Computed values

formula & symmetry & case & method & remark & result & lab value \\
\hline
GaAl3O6 & Cm & P substituting for O (site 1 of 6), 1 in 18 & GGA-PBE & - & theoretical maximum bandgap in the neighbourhood of the Fermi energy 2.363 eV; theoretical electronic gap between occupied and empty levels 0.332 eV & GaAl3O6 (alloy, R-3c): band gap = 7.88 eV (film, XPS energy-loss onset) \\
CsRbPdCl6 & F-43m & neutral Cl vacancy, 36-atom cell & DFT-LDA & doubtful & theoretical maximum bandgap in the neighbourhood of the Fermi energy 0.393 eV & - \\